First-principles data

Ru3Pd4 (C2/m) | HSE06 | volume 14 Å^3/atom
orthorhombic BaSr2Ga2Si2 (#71) | PBEsol | volume 27 Å^3/atom
monoclinic ordered PbMg0.5Cd0.5SnSe3 (#5) | r2SCAN | volume 26 Å^3/atom
trigonal IrCoPbO6 (#162) | MACE-MPA-0 (machine-learned potential) | volume 12 Å^3/atom
monoclinic Ti3Ni2AgAl15 (#8) | r2SCAN | volume 16 Å^3/atom
orthorhombic BaYAgSe3 (#63) | r2SCAN | volume 27 Å^3/atom; vs experiment: volume = 26.36 Å³/atom (diffraction)
orthorhombic Mo2Si3C5 (#44) | PBEsol | volume 11 Å^3/atom
rhombohedral Ti3ZnC (#166) | r2SCAN | volume 14 Å^3/atom
rhombohedral Ti2V2W3 (#166) | r2SCAN | volume 15 Å^3/atom
tetragonal Sc2HfIn3 (#123) | r2SCAN+D3(BJ)-ATM | volume 22 Å^3/atom
Ag3In (I4/mmm) | PBEsol | volume 18 Å^3/atom; vs experiment: Ag3In (Pm-3m): volume = 17.79 Å³/atom (diffraction)
hexagonal MgCdZnSe3 (#186) | r2SCAN | volume 26 Å^3/atom
monoclinic Ba2Bi2S5 (#12) | HSE06 | volume 30 Å^3/atom
Sc6Te3S2 (C2) | r2SCAN | volume 23 Å^3/atom
ZrPdGe (Pnma) | r2SCAN+D3(BJ)+SOC | volume 17 Å^3/atom
tetragonal Co8Au (#139) | MACE-MPA-0 (machine-learned potential) | volume 12 Å^3/atom